DFT results

We ran PET-OMat-S (machine-learned potential) on Pd5Sn (C2/m, no. 12) and found that its incompressibility is 153 GPa.
When BaCaPd2Al4 (Amm2, no. 38) is calculated with HSE06, the frequency of the lowest Γ-point optical mode (negative values denote imaginary frequencies) is 79.82 cm⁻¹.
When In2GeTe (I-42d, no. 122) (biaxially strained by +1.6% in the (001) plane) is calculated with PET-MAD-S 1.6 (machine-learned potential), the frequency of the lowest Γ-point optical mode (negative values denote imaginary frequencies) is 40.71 cm⁻¹.
We ran PBEsol on InGaAs2 (P4/nmm, no. 129) and found that its average volume per atom is 21.2 Å³/atom.
When AlIn3Se4 (Pm-3m, no. 221) is calculated with HSE06, the average volume per atom is 23.9 Å³/atom.
When Y2InSn (Amm2) is calculated with PBEsol, the formation energy is -0.71 eV per atom.
We ran LDA on LaZnAl (Imma, no. 74) and found that its average DOS within approximately ±0.2 eV of the Fermi level is 0.577 states/eV per atom.
When PtB (P4/nmm) is calculated with PBEsol+SOC (remark: doubtful: the k-mesh, or the interpolation on it, may be too coarse), the average Fermi velocity is 3.938 10⁵ m/s.
When BAl3Sb4 (R3m, no. 160) (under 1.5 GPa pressure) is calculated with LDA, the calculated band gap Eg is 0.00 eV.
We ran vdW-DF on BaHfSiO5 (C2/c, no. 15) and found that its formation energy is -3.34 eV per atom.
We ran MACE-MPA-0 (machine-learned potential) on Ba2Cu3O5 (Cmmm) and found that its average volume per atom is 15.5 Å³/atom.
When Li2PtO3 (C2/m, no. 12) (uniaxial strain ε = +0.75% along [100]) is calculated with r2SCAN, the total energy per atom referenced to zero strain is 0.290 meV per atom and the axial stress under uniaxial loading (tensile positive) is 1.342 GPa.
We ran PBEsol on PtNiAl2 (P4/mmm) and found that its average volume per atom is 13.0 Å³/atom.
When In3ScO6 (R-3) (on the lattice of Y3ScO6) is calculated with PBEsol, the static dielectric constant is 18.7.
We ran optB88-vdW on Sc2Si3 (Imm2, no. 44) (keeping the Y2Si3 lattice) and found that its calculated band gap Eg is 0.00 eV.
We ran HSE06 on MnTe (Cmc21, no. 36) and found that its average volume per atom is 32.5 Å³/atom. As measured, MnTe (P63/mmc) has a volume of 25.20 Å³/atom (diffraction).